Mn2SnTe4 in Cmmm, No. 65
functional: DFT (LDA)
remark: not the ground state
enthalpy of formation: -0.03 eV per atom

Sn3CSi in R3m
functional: DFT (LDA)
remark: doubtful: it includes the strain energy of another functional's geometry
enthalpy of formation: 0.57 eV per atom

Nb4InB2P in P-6m2, No. 187
functional: MACE-MPA-0 (machine-learned potential)
enthalpy of formation: -0.58 eV per atom

ordered Ga0.4Al0.6P in I-4m2, No. 119
functional: DFT (PBEsol)
enthalpy of formation: -0.51 eV per atom

ScIr3C in Pm-3m
functional: GAM
enthalpy of formation: -0.09 eV per atom

BaAgP in P63/mmc, No. 194
functional: hybrid DFT (HSE06)
remark: doubtful: it includes the strain energy of another functional's geometry
enthalpy of formation: -0.84 eV per atom

Na2SrSnCl6 in R3
functional: hybrid DFT (HSE06)
enthalpy of formation: -1.87 eV per atom

MgHfPtPd in F-43m, No. 216
functional: DFT (r2SCAN)
enthalpy of formation: -0.92 eV per atom

Sn3GeC2Pb2 in R3m, No. 160
functional: hybrid DFT (HSE06)
enthalpy of formation: 0.76 eV per atom

Hf2SSe2Te in P3m1, No. 156
functional: r2SCAN+rVV10
enthalpy of formation: -1.47 eV per atom

YPd3P in I4mm, No. 107
functional: PET-OMAD-S (machine-learned potential)
enthalpy of formation: -0.90 eV per atom

MnTe in P63/mmc, No. 194
functional: DFT (PBEsol)
remark: not the ground state
enthalpy of formation: 0.00 eV per atom
experiment: formation enthalpy = -109 kJ/mol (at 298 K, from electromotive forces at 300–450 K)

Cu2VTe4 in P-42m
functional: rev-vdW-DF2
enthalpy of formation: -0.11 eV per atom

Rb6Te2SeS in P3, No. 143
functional: r2SCAN+SOC
enthalpy of formation: -1.18 eV per atom

Ga3SeS in P2/m
functional: hybrid DFT (HSE06)
enthalpy of formation: -0.33 eV per atom

W4Se5STe2 in P1, No. 1
functional: DFT (LDA)
remark: doubtful: it includes the strain energy of another functional's geometry
enthalpy of formation: -0.44 eV per atom